LDA (VWN) run on Ni (Fm3̄m, cubic), (110)-plane biaxial strain: +1.5%, cell clamped out of plane finished: density of electronic states g(E) within roughly 0.2 eV on either side of the Fermi level = 1.773 states/eV per atom, Fermi velocity averaged over the Fermi surface = 2.703 10⁵ m/s, electron spin polarization in an energy window around EF = -79.95 %, maximum site-projected spin moment = 0.623 μ_B; vs expt.: unstrained Ni (Fm-3m): ordered moment 0.62 μB (for Ni, neutron scattering)